Computed values

Formula & Symmetry & Functional & Calculated band gap [eV] & observed \\
\hline
KCuZrSe$_{3}$ & No. 63 & HSE06 & 0.98 & band gap 0.9 eV (powder, diffuse reflectance) \\